DFT results

Calculations on orthorhombic Al1 Ge2 In2 Rh1 Y3 (Ama2) with GAM (remark: doubtful: it includes the strain energy of another functional's geometry) yield a formation energy of -0.53 eV per atom. Calculations on orthorhombic Al1 Ga1 Mn1 (Amm2) with r2SCAN (remark: doubtful) yield a shear modulus (Hill average) of 65.86 GPa, a Young's modulus (Hill average) of 160.4 GPa, a Poisson's ratio (Hill average) of 0.218, a longitudinal speed of sound in a polycrystal of 5.944 km/s, a transverse speed of sound in a polycrystal of 3.569 km/s and an elastic Debye temperature of 464.2 K. With SCAN+rVV10, we obtain for monoclinic Al3 Ga1 Se3 Te1 (Cm) a calculated band gap of 1.25 eV. Calculations on a neutral platinum vacancy (VPt) in tetragonal Mo1 Pt4 Rh4 (I4/mmm) (27-atom supercell, referenced to the pure elements) with r2SCAN yield a formation energy of 1.68 eV. Calculations on Hf3VO8 (C2/m) with PBE0 (remark: doubtful) yield a calculated widest gap near the Fermi level of 3.538 eV. With MACE-MPA-0 (machine-learned potential), we obtain for a neutral zinc-on-copper antisite (ZnCu) (site 1 of 3) in trigonal Cu2 Sc3 Zn1 (P-3m1) (36-atom supercell, referenced to the pure elements) a formation energy of -0.12 eV. Calculations on rhenium at the bismuth position (ReBi) in tetragonal Bi2 O2 Se1 (I4/mmm) (substitution level 1/18) with HSE06 (remark: doubtful: the result may have an error that comes from the set-up or the analysis) yield a largest spin moment on one atom of 1.092 μB. Calculations on tetragonal Al1 Bi2 Ga1 (I-42d) with PET-OMat-S (machine-learned potential) yield a shear modulus (Hill average) of 20.86 GPa, a Young's modulus (Hill average) of 52.28 GPa, an elastic constant C11 of 54.21 GPa, an elastic constant C12 of 25.84 GPa, an elastic constant C13 of 25.85 GPa and an elastic constant C33 of 54.44 GPa. With HSE06, we obtain for a neutral cobalt-on-iridium antisite (CoIr) in tetragonal Co1 Ir1 Ta4 (P4/mcc) (24-atom supercell, referenced to the pure elements) (remark: doubtful: it includes the strain energy of another functional's geometry) a formation energy of 1.33 eV. With r2SCAN, we obtain for cubic Cr1 H6 Rb3 (Fm-3m) a largest spin moment on one atom of 2.340 μB. Calculations on indium at the tungsten position (InW) in hexagonal Rh3 W1 (P63/mmc) (substitution level 1/6) with PET-MAD-S 1.6 (machine-learned potential) yield a substitution energy of 0.04 eV. Calculations on a two-dimensional (2D) nanosheet of monoclinic Ca1 Cl4 Mn1 (P2/m) (2-layer-thick film) with r2SCAN+rVV10 yield a magnetic moment of 0.83 μB per atom. With r2SCAN+rVV10, we obtain for a neutral iron vacancy (VFe) (site 2 of 2) in triclinic Fe1 Li1 O3 (P1) (calculated in a cell of 30 atoms) (remark: not the ground state; doubtful: the run may have ended in a false, metastable or unconverged electronic or spin state) a net spin moment of the cell of 12 μB and a largest spin moment on one atom of 2.241 μB. With mBEEF, we obtain for tellurium at the chlorine position (TeCl) in tetragonal Cl6 Cs2 Mg1 Mn1 (I4/mmm) (substitution level 1/18) a largest spin moment on one atom of 4.588 μB. Calculations on sodium at the titanium position (NaTi) in CsCl-type TiRu (Na doping level: 6.25%) with PBEsol yield a density of states within about 0.4 eV of the Fermi level of 0.326 states/eV per atom. With PBEsol, we obtain for a neutral oxygen vacancy (VO) (site 1 of 3) in orthorhombic Bi1 Hf2 Na1 O6 (Imm2) (30-atom supercell, referenced to the pure elements) a formation energy of 5.75 eV. Calculations on Rb3RhF6 (P-1) with PBEsol yield a calculated widest gap near the Fermi level of 2.157 eV and a calculated gap between filled and empty levels of 2.157 eV. With HSE06, we obtain for nickel at the indium position (NiIn) in wolframite InTaO4 (P2/c) (substitution level 1/4) a calculated widest gap near the Fermi level of 1.993 eV, a calculated gap between filled and empty levels of 1.993 eV, a net spin moment of the cell of 3 μB and a largest spin moment on one atom of 2.198 μB. Calculations on the (10-10) surface plane of rhombohedral Ba1 Gd1 O3 (R-3c) (slab thickness = 3.6 Å) with r2SCAN yield a largest spin moment on one atom of 6.844 μB. With r2SCAN, we obtain for sodium at the strontium position (NaSr) in scheelite-type SrMoO4 (substitution level 1/8) a lattice constant a of 5.406 Å, a lattice constant c of 11.92 Å, a mean distance from the doped site to its 8 nearest neighbours of 2.595 Å and a change in volume per atom of -0.732 %. Calculations on a neutral tantalum-on-titanium antisite (TaTi) in tetragonal Sn1 Ta1 Ti2 (P4/mmm) (calculated in a cell of 32 atoms) with r2SCAN yield a density of states within about 0.4 eV of the Fermi level of 0.727 states/eV per atom. Calculations on tetragonal Au2 Ba1 In1 Sn1 (P4/nmm) with PET-MAD-S 1.6 (machine-learned potential) (remark: without LO-TO splitting) yield a highest zone-center phonon of 144 cm⁻¹. Calculations on antimony at the bismuth position (SbBi) in cubic Bi2 Pd1 (Fm-3m) (substitution level 1/16) with PBEsol yield a density of states within about 0.4 eV of the Fermi level of 0.377 states/eV per atom. Calculations on a neutral native indium interstitial (In_i) in hexagonal Bi1 In1 Mg14 (P-6m2) (48-atom supercell, referenced to the pure elements) with HSE06 (remark: doubtful: it includes the strain energy of another functional's geometry) yield a formation energy of 1.83 eV. Calculations on orthorhombic Ca1 Ge1 O4 Sr1 (Cmcm) with vdW-DF3-opt2 (remark: doubtful: it includes the strain energy of another functional's geometry) yield an energy of mixing from Ca2GeO4 and Sr2GeO4 in the I4/mmm structure of 13.88 meV/atom. With LDA, we obtain for Sb substituting for W (11-fold site) in WAl4 (Cm) (1 in 6) (remark: doubtful: it includes the strain energy of another functional's geometry) a substitution energy of 2.48 eV. Calculations on silver at the germanium position (AgGe) (site 3 of 3) in triclinic CaGe2O5 (substitution level 1/8) with PBEsol yield a substitution energy of 7.58 eV. With PBEsol, we obtain for a neutral gallium-on-lanthanum antisite (GaLa) in tetragonal Ga1 La1 Mg1 Pd2 (I-4m2) (calculated in a cell of 25 atoms) a density of states within about 0.4 eV of the Fermi level of 0.501 states/eV per atom. With r2SCAN+SOC, we obtain for iridium at the platinum position (IrPt) in trigonal Mg6 Pt1 Rh2 (P-3m1) (substitution level 1/4) a density of states within about 0.4 eV of the Fermi level of 0.289 states/eV per atom. Calculations on the (11-20) surface plane of rhombohedral Ge2 Hf1 O6 Ti1 (R3m) (slab thickness = 5.6 Å) with HSE06 yield an electron affinity of 2.70 eV. With MS1, we obtain for orthorhombic Ca3 O1 Si1 (Imma) a volume of 21.3 Å³ per atom. As measured, Ca3 O1 Si1 (Pnma) has a volume of 20.98 Å³/atom (diffraction). Calculations on a neutral H interstitial in SrAu2In (P63/mmc) (32-atom cell, from the pure elements) with LDA (remark: doubtful: it includes the strain energy of another functional's geometry) yield a formation energy of -0.65 eV.